Computed values

Hf5Se2S13 (P21/m) by HSE06+D3 → volume 20 Å³ per atom
LiScO2 (I41/amd) by DFT (r2SCAN) → volume 10 Å³ per atom
Sc2Na2Sb2O (I4/mmm, #139) by r2SCAN+rVV10 → volume 22 Å³ per atom
MoTa (P4/nmm, #129) by DFT (r2SCAN) → volume 17 Å³ per atom
yttrium hypocarbide electride by DFT (r2SCAN) → volume 23 Å³ per atom [experimental value: volume = 22.71 Å³/atom (diffraction)]
RuYSiH (P4/nmm, #129) by DFT (r2SCAN) → volume 15 Å³ per atom
Ni2Lu7Te2 (Imm2, #44) by r2SCAN+rVV10 → volume 24 Å³ per atom [experimental value: volume = 24.54 Å³/atom (diffraction)]
PbBaO2 (Fdd2, #43) by DFT (r2SCAN) → volume 20 Å³ per atom
AlPtTh (P-62m, #189) by DFT (r2SCAN) → volume 21 Å³ per atom
Bi2S2AtI (Pmm2, #25) by r2SCAN+rVV10 → volume 36 Å³ per atom
In2MgLi (Pmm2, #25) by DFT (r2SCAN) → volume 21 Å³ per atom
ZrCu2S4 (P-3m1, #164) by DFT (r2SCAN) → volume 19 Å³ per atom
ScBiSr2O6 (R-3, #148) by DFT (r2SCAN) → volume 14 Å³ per atom
Al3Pt2 (P-3m1, #164) by DFT (r2SCAN) → volume 16 Å³ per atom
GaNb4ScSi3 (Pc, #7) by DFT (r2SCAN) → volume 17 Å³ per atom
NaTlO (R3m) by r2SCAN+rVV10 → volume 18 Å³ per atom
caesium tetrafluoroaluminate (P-62m, #189) by DFT (r2SCAN) → volume 16 Å³ per atom [experimental value: volume = 16.12 Å³/atom (diffraction)]
MoNbSi4 (F222, #22) by DFT-PBEsol → volume 14 Å³ per atom
Re2Th2Si2C (C2/m, #12) by DFT (r2SCAN) → volume 19 Å³ per atom
InSc2Au3O6 (P63/mcm, #193) by r2SCAN+rVV10 → volume 14 Å³ per atom
Au2Li7N3 (R-3m, #166) by DFT (r2SCAN) → volume 12 Å³ per atom
CdSrSi2O6 (C2/c, #15) by DFT (r2SCAN) → volume 13 Å³ per atom
Sn2KSb2 (R-3m, #166) by r2SCAN+rVV10 → volume 33 Å³ per atom
hcp molybdenum by DFT (r2SCAN) → volume 16 Å³ per atom [experimental value: Mo (Im-3m): volume = 15.58 Å³/atom (diffraction)]